Calculated properties

Within MACE-MPA-0 (machine-learned potential), Hf$_{2}$CO (R$\bar{3}$m) is found to have a heat of formation of -1.88 eV per atom.
Within PBE+rVV10L, La2Y2ScAl3O12 (P-4) (remark: doubtful: it includes the strain energy of another functional's geometry) is found to have a heat of formation of -3.40 eV per atom.
Within rSCAN, Hf$_{4}$Nb$_{2}$CN$_{5}$ (P$\bar{3}$m1) is found to have a heat of formation of -1.60 eV per atom.
WAl$_{5}$ (P6$_{3}$22) was studied in DFT (PBE) (remark: doubtful: it includes the strain energy of another functional's geometry), where its heat of formation equals -0.15 eV per atom.
HfTaMoNb$_{2}$C$_{5}$ (Imm2) was studied in LAK (remark: doubtful: it includes the strain energy of another functional's geometry), where its heat of formation equals -0.58 eV per atom.
Within r²SCAN+rVV10, WMoS$_{2}$Te$_{2}$ (Cm) (remark: doubtful: it includes the strain energy of another functional's geometry) is found to have a heat of formation of -0.58 eV per atom.
ZrVSi$_{2}$ (Pmn2$_{1}$) was studied in PET-OMat-S (machine-learned potential), where its heat of formation equals -0.64 eV per atom.
Within DFT (PBE), LiBaPdH$_{3}$ (P6$_{3}$/mmc) is found to have a heat of formation of -0.44 eV per atom.
IrO$_{2}$ (P4$_{2}$/mnm) was studied in DFT-LDA (remark: doubtful: it includes the strain energy of another functional's geometry), where its heat of formation equals -1.17 eV per atom. Experimentally, IrO2 (P42/mnm) has a formation enthalpy of -241.5 kJ/mol (298 K).
Within r2SCAN meta-GGA, Sc$_{3}$In$_{2}$N$_{5}$ (R$\bar{3}$m) is found to have a heat of formation of -1.26 eV per atom.
Within SevenNet-0 (machine-learned potential), GeSiO4 (P21/c) is found to have a heat of formation of -2.13 eV per atom.
Al$_{4}$AsP$_{3}$ (P$\bar{4}$3m) was studied in AM05 (remark: doubtful: it includes the strain energy of another functional's geometry), where its heat of formation equals -0.50 eV per atom.
WMoGe2Si2 (Cmmm) was studied in DFT (PBE), where its heat of formation equals -0.20 eV per atom.
RhAsSe3 (C2/m) was studied in DFT (PBE) (remark: doubtful: it includes the strain energy of another functional's geometry), where its heat of formation equals -0.27 eV per atom.
Within WC, RuNiAl$_{2}$ (P4/mmm) (remark: doubtful: it includes the strain energy of another functional's geometry) is found to have a heat of formation of -0.68 eV per atom.
Mg$_{3}$HgGe$_{2}$Se$_{8}$ (C2) was studied in DFT (PBE), where its heat of formation equals -0.65 eV per atom.
CaCu5-type LaCu$_{5}$ (P6/mmm) was studied in DFT-LDA, where its heat of formation equals -0.13 eV per atom. As measured, LaCu5 (P6/mmm) has a formation enthalpy of -75.7 kJ/mol (298 K).
AlIn5Ga2Te3Se5 (Pm) was studied in DFT-LDA (remark: doubtful: it includes the strain energy of another functional's geometry), where its heat of formation equals -0.39 eV per atom.
Within DFT (PBEsol), In6As5Sb (P3m1) is found to have a heat of formation of -0.15 eV per atom.
Ba$_{2}$OI$_{2}$ (Ibam) was studied in DFT (PBE), where its heat of formation equals -2.26 eV per atom.
Within DFT (PBEsol), ZrTiGeSi$_{3}$ (C2) is found to have a heat of formation of -0.61 eV per atom.
CdZrO$_{3}$ (R32) was studied in PW91 (remark: doubtful: it includes the strain energy of another functional's geometry), where its heat of formation equals -2.44 eV per atom.
Within MACE-MPA-0 (machine-learned potential), Re$_{3}$WS$_{4}$Se$_{4}$ (R3m) (remark: doubtful: it includes the strain energy of another functional's geometry) is found to have a heat of formation of -0.35 eV per atom.
Within RPBE, Ga$_{2}$Al$_{2}$NAsP$_{2}$ (Cm) (remark: doubtful: it includes the strain energy of another functional's geometry) is found to have a heat of formation of -0.50 eV per atom.
Within DFT (PBEsol), Ta$_{3}$NbCr$_{8}$ (P3m1) is found to have a heat of formation of -0.08 eV per atom.
MoFeCuMg (P4mm) was studied in PET-OMat-S (machine-learned potential), where its heat of formation equals 0.28 eV per atom.
Within MACE-MPA-0 (machine-learned potential), Lu$_{3}$AlO$_{6}$ (Cm) is found to have a heat of formation of -3.51 eV per atom.
Within DFT (PBE), B2 RuAl (Pm-3m) (remark: doubtful: it includes the strain energy of another functional's geometry) is found to have a heat of formation of -0.62 eV per atom. Experiment gives it a formation enthalpy of -124.1 kJ/mol (powder, direct synthesis calorimetry).
Mg$_{3}$Sn$_{2}$SiN$_{6}$ (P31m) was studied in PET-OMat-S+D3(BJ) (machine-learned potential), where its heat of formation equals -0.64 eV per atom.
BaSrNb$_{2}$O$_{6}$ (P4/mmm) was studied in SevenNet-0 (machine-learned potential), where its heat of formation equals -2.80 eV per atom.
chalcopyrite CuInTe$_{2}$ was studied in DFT (PBE) (remark: doubtful: it includes the strain energy of another functional's geometry), where its heat of formation equals -0.26 eV per atom. Experiment gives CuInTe2 (I-42d) a formation enthalpy of -107.1 kJ/mol, or -0.2775 eV/atom.
IrNiGeSi (Pmn21) was studied in DFT (PBE), where its heat of formation equals -0.49 eV per atom.